Computed values

Within DFT (PBEsol), an isolated sheet of I1 Tl1 is found to have an electron affinity of 2.6 eV.

Within rev-vdW-DF2, monoclinic C2 Ge1 Sn1 in Cm (+1% biaxial strain in the (001) plane, other dimensions held) is found to have a mean electron mass of 0.22 m_e.

tetragonal O4 Si1 Ti1 in I41md (+1.5% biaxial strain in the (100) plane) was studied in DFT (PBE), where its lattice constant c equals 5.832 Å, its density equals 4.050 g/cm³, its mean distance to the nearest neighbour equals 1.815 Å, its shortest distance from O to its first shell of neighbours equals 1.754 Å, its longest distance from O to its first shell of neighbours equals 2.021 Å and its strain normal to the (100) plane equals -0.717 %.

Within rev-vdW-DF2, trigonal Hf1 S1 Se1 in P3m1 (remark: without LO-TO splitting) is found to have a top optical phonon of 297 cm-1.

rhombohedral Al2 Cs2 O3 S1 in R-3m was studied in LAK, where its volume equals 21 Å³/atom.

In the lab, TiS3 (P21/m) shows a band gap of 0.9 eV (77 K, photocurrent spectroscopy). Within DFT-LDA, TiS3 in P21/m (remark: doubtful: the gap is so narrow that the bands may be crossed or inverted) is found to have a calculated band gap of 0.1 eV.

Within rVV10, monoclinic Ge1 S8 Sb4 Sn1 in C2/m is found to have a calculated band gap of 0.4 eV.

Experimentally, K2 Te1 (Fm-3m) at ambient pressure has a volume of 45.15 Å³/atom (diffraction). Within DFT (PBE), cubic K2 Te1 in Fm-3m (at 1 GPa) is found to have a volume of 44 Å³/atom.

Within PBE+D3(BJ), trigonal Mo1 Nb3 S7 Se1 in P3m1 (+1% biaxial strain in the (0001) plane) (remark: doubtful) is found to have a density of states within about 0.4 eV of the Fermi level of 0.540 states/eV per atom.

trigonal Cd2 Hg1 S2 Se1 in P3m1 was studied in DFT-LDA (remark: without LO-TO splitting), where its top optical phonon equals 300 cm-1.

Within DFT (r2SCAN), rutile HfO2 in P42/mnm (at 9 GPa) is found to have an enthalpy relative to the fluorite structure of 48.99 meV/atom.

tetragonal Co1 Cu1 Ta2 in P4/mmm was studied in PET-OMat-S (machine-learned potential), where its energy of formation equals 0.0 eV/atom.

Within MACE-MPA-0 (machine-learned potential), rhombohedral O6 Sr1 Zr3 in R32 is found to have a volume of 14 Å³/atom.

Within PET-OMat-S (machine-learned potential), orthorhombic O6 Pb2 Sn1 Zr1 in Amm2 (at 9 GPa) is found to have a volume of 14 Å³/atom.

trigonal C2 Si1 Ti1 in P3m1 (+1.5% biaxial strain in the (0001) plane) was studied in r²SCAN+rVV10, where its volume equals 12 Å³/atom.

An isolated sheet of Br2 Mn1 was studied in hybrid DFT (HSE06), where its electron affinity equals 3.1 eV.

Within DFT (PBE), an isolated sheet of Mo1 Re1 Te4 is found to have a work function of 4.4 eV.

Within HSEsol, cubic PbTiO3 in Pm-3m is found to have a calculated band gap of 2.7 eV.

Within SevenNet-l3i5 (machine-learned potential), tetragonal Ge2 Hf1 O6 Zr1 in P4/mmm is found to have a lowest optical phonon at the zone centre (negative if imaginary) of -287.6 cm⁻¹.

trigonal S1 Se3 Sn2 in P-3m1 (P-3m1 order with 12% unlike pairs) was studied in r²SCAN+D3(BJ), where its energy of formation equals -0.5 eV/atom.

As measured, unstrained BaTiO3 (phase not stated) has an electron mass of 10 m_e (smallest effective mass, slightly oxygen-deficient). Within DFT (r2SCAN), cubic BaTiO3 (-3.6% uniaxial strain along [110], other dimensions held) is found to have a mean electron mass of 0.61 m_e.

rhombohedral Ga2 S1 Te1 in R-3m (+1% biaxial strain in the (10-10) plane) was studied in PET-OMat-S (machine-learned potential), where its volume equals 22 Å³/atom.

Within rVV10, trigonal C2 Ge2 Nb1 Si3 in P3m1 is found to have an energy of formation of 0.2 eV/atom.

tetragonal Au1 Br1 in P42/ncm (-4.5% uniaxial strain along [100], other dimensions held) was studied in vdW-DF-cx, where its lowest optical phonon at the zone centre (negative if imaginary) equals 20.71 cm⁻¹.